Calculated properties

Crystal, Symmetry, System, experimental value, Functional, Average volume per atom [Å³/atom]
AlB3N3As, P-6m2, -, -, r2SCAN+rVV10, 15
LaFeGe3, I4mm, -, "volume = 19.01 Å³/atom (295 K, diffraction)", DFT (r2SCAN), 19
HfCo2P2, I4/mmm, -, -, DFT (r2SCAN), 13
α-TeO2, P4_12_12, +3% biaxial strain in the (001) plane, unstrained TeO2 (P41212): volume = 14.66 Å³/atom (diffraction), WC, 15
C24H20Si, P-42_1c, -1% biaxial strain in the (110) plane, "unstrained C24H20Si (P-421c): volume = 10.29 Å³/atom (293 K, diffraction)", r2SCAN+D3(BJ)-ATM, 9
Sn3SeTe2, P-3m1, -, -, vdW-DF-C09, 30
PbRuO3, P2_1/m, at 4 GPa, -, rVV10, 13
In4Al3P5As2, R3m, +1% uniaxial strain along [11-20], -, DFT (r2SCAN), 24